Simulation summary

HgZn4Te5 (I-4m2), Bi substituting for Te (site 1 of 3), 1 in 25
functional: r2SCAN
lattice constant a: 4.382 Å
lattice constant c: 31.15 Å
mean distance from the doped site to its 4 nearest neighbours: 2.655 Å
change in volume per atom: 0.232 %

Ta₂CrC₃ (P-3m1, trigonal), Cu substitutional on Cr, site fraction 1/8
functional: r2SCAN
lattice constant a: 3.135 Å
lattice constant c: 14.85 Å
mean distance from the doped site to its 6 nearest neighbours: 2.202 Å
change in volume per atom: 0.172 %

CrFe3Sb4 (P-3m1), In substituting for Sb (next to 3 Cr and 3 Fe), 1 in 16
functional: r2SCAN
remark: doubtful
lattice constant a: 4.098 Å
lattice constant c: 10.68 Å
mean distance from the doped site to its 6 nearest neighbours: 2.797 Å
change in volume per atom: -1.298 %

scheelite-type calcium molybdate (I4₁/a, tetragonal)
functional: r2SCAN
lattice constant a: 5.236 Å
lattice constant c: 11.39 Å
expt.: a = 5.227, c = 11.434 Å (scheelite, 303 K, X-ray powder diffraction)

Cu₂Al₂Se₃Te (C2, monoclinic), P substitutional on Se (site 2 of 2), site fraction 1/12
functional: r2SCAN
lattice constant a: 12.59 Å
lattice constant b: 5.674 Å
lattice constant c: 5.707 Å
mean distance from the doped site to its 4 nearest neighbours: 2.279 Å
change in volume per atom: -0.675 %

Ba₃Ag₄Sn₂ (C2/m, monoclinic)
functional: PBEsol
lattice constant a: 12.38 Å
lattice constant b: 4.802 Å
lattice constant c: 9.450 Å
density: 6.525 g/cm³
mean distance to the nearest neighbour: 3.013 Å
β of the conventional cell: 101.7 °

Ag2TeSe4 (Pbam)
functional: r2SCAN
lattice constant a: 6.034 Å
lattice constant b: 14.62 Å
lattice constant c: 3.979 Å

double perovskite Ba2CdWO6 (Fm-3m), Ga substituting for Cd, 1 in 4
functional: r2SCAN
lattice constant a: 8.281 Å
mean distance from the doped site to its 6 nearest neighbours: 2.097 Å
change in volume per atom: -2.895 %

Ni₆SnSe₂ (Cm, monoclinic)
functional: r2SCAN
lattice constant a: 5.184 Å
lattice constant b: 5.184 Å
lattice constant c: 9.635 Å

Hf₂TiCrN₄ (I-4m2, tetragonal), Fe substitutional on Cr, site fraction 1/4
functional: r2SCAN
lattice constant a: 4.408 Å
lattice constant c: 8.748 Å
mean distance from the doped site to its 6 nearest neighbours: 2.243 Å
change in volume per atom: -0.029 %

YCuBC (P4/nmm), Mn substituting for Cu, 1 in 8
functional: r2SCAN
lattice constant a: 3.579 Å
lattice constant c: 7.872 Å
mean distance from the doped site to its 4 nearest neighbours: 2.027 Å
change in volume per atom: 0.072 %

HfTa₂NbC₄ (R3m, rhombohedral)
functional: r2SCAN
lattice constant a: 3.186 Å
lattice constant c: 31.26 Å
density: 12.35 g/cm³
mean distance to the nearest neighbour: 2.243 Å
shortest distance between two atoms: 2.226 Å

La₅Si₃O (Fmmm, orthorhombic)
functional: r2SCAN
lattice constant a: 11.50 Å
lattice constant b: 11.50 Å
lattice constant c: 14.26 Å

1T-platinum disulfide (P-3m1, trigonal), Sb substitutional on S, 2.78% Sb doping
functional: r2SCAN+rVV10
lattice constant a: 3.574 Å
lattice constant c: 5.001 Å
mean distance from the doped site to its 3 nearest neighbours: 2.615 Å
change in volume per atom: -1.230 %

Pd4Au5 (I4/mmm)
functional: r2SCAN
lattice constant a: 8.585 Å
lattice constant c: 3.985 Å
density: 15.95 g/cm³
mean distance to the nearest neighbour: 2.825 Å
shortest distance between two atoms: 2.824 Å

Nb₆WMo₅ (Immm, orthorhombic)
functional: r2SCAN
lattice constant a: 4.556 Å
lattice constant b: 6.446 Å
lattice constant c: 13.65 Å
density: 10.11 g/cm³
mean distance to the nearest neighbour: 2.785 Å
shortest distance between two atoms: 2.784 Å

Hf₂Pt₂S₃Se₅, Br substitutional on S (site 1 of 3) in a sheet, site fraction 1/9
functional: r2SCAN
lattice constant a: 7.381 Å
lattice constant b: 12.29 Å
height between the outermost atoms: 3.218 Å
mean distance from the doped site to its 3 nearest neighbours: 2.744 Å
change in area per atom: 0.726 %

Ba₂Bi (I4/mmm, tetragonal)
functional: r2SCAN
lattice constant a: 5.314 Å
lattice constant c: 19.26 Å
density: 5.905 g/cm³
mean distance to the nearest neighbour: 3.626 Å
shortest distance between two atoms: 3.586 Å

YCuSi (P63/mmc)
functional: r2SCAN
lattice constant a: 4.094 Å
lattice constant c: 7.695 Å
expt.: a = 4.147, c = 7.448 Å (diffraction)

Ta₃TiC₄, (11-20) film, parent-cubic {110} orientation, with a thickness of about 8 Å
functional: PBEsol
lattice constant a: 5.402 Å
lattice constant b: 10.32 Å
mean distance to the nearest neighbour: 2.117 Å
height between the outermost atoms: 6.299 Å

InSb₂S₄F, Mg substitutional on Sb (5-fold site) in a sheet, site fraction 1/8
functional: HSE06
lattice constant a: 3.833 Å
lattice constant b: 16.25 Å
height between the outermost atoms: 5.277 Å
mean distance from the doped site to its 5 nearest neighbours: 2.576 Å
change in area per atom: -2.887 %

Na₂UF₆ (P-3, trigonal), Pb substitutional on Na (site 1 of 3), site fraction 1/8
functional: PBEsol
lattice constant a: 6.146 Å
lattice constant c: 7.229 Å
mean distance from the doped site to its 6 nearest neighbours: 2.439 Å
change in volume per atom: 2.835 %

MgIn7 (Fm-3m), Ca substituting for Mg, 1 in 4
functional: r2SCAN
lattice constant a: 9.346 Å
mean distance from the doped site to its 12 nearest neighbours: 3.361 Å
change in volume per atom: 0.891 %

Ti₂CoPdGe₂ (Amm2, orthorhombic), Cu substitutional on Co (next to 4 Ge, 2 Pd and 6 Ti), site fraction 1/6
functional: r2SCAN
lattice constant a: 7.471 Å
lattice constant b: 11.06 Å
lattice constant c: 6.417 Å
mean distance from the doped site to its 12 nearest neighbours: 2.775 Å
change in volume per atom: 0.326 %